Calculated properties

| compound | symmetry | system | theory | remark | result | experiment |
|---|---|---|---|---|---|---|
| ZnMgTe2 | P3m1, trigonal | - | PBE+D3(BJ) | - | theoretical E_g (direct) 1.587 eV | - |
| ReCdSr2O6 | Fm-3m, cubic | - | WC | - | magnetization M 0.10 Bohr magnetons per atom | - |
| MoWS4 | P-6m2, hexagonal | - | PBE+D3(BJ) | - | ε(0) 12.3 | - |
| Mo2SrBaO6 | P4/mmm, tetragonal | -3.6% (001) biaxial strain, out-of-plane dimension fixed | PBEsol | doubtful | E_strained − E_unstrained 59.52 meV atom⁻¹ | - |
| β-copper pyrophosphate | - | under an applied pressure of 3 GPa | SevenNet-l3i5 (machine-learned potential) | - | V/N 11.1 A^3/atom | Cu2P2O7 (C2/m) at ambient pressure: volume 10.91 Å³/atom (diffraction) |
| PdPtGeSi | Pm, monoclinic | under an applied pressure of 7.5 GPa | PET-OMat-S (machine-learned potential) | - | V/N 15.3 A^3/atom | - |
| PtPI | - | ultrathin sheet | PBE | doubtful | ionization potential (IP) 4.48 eV | - |
| Ga3PAs2 | P6_3mc, hexagonal | - | HSE06@PBE | - | theoretical E_g (direct) 1.287 eV | - |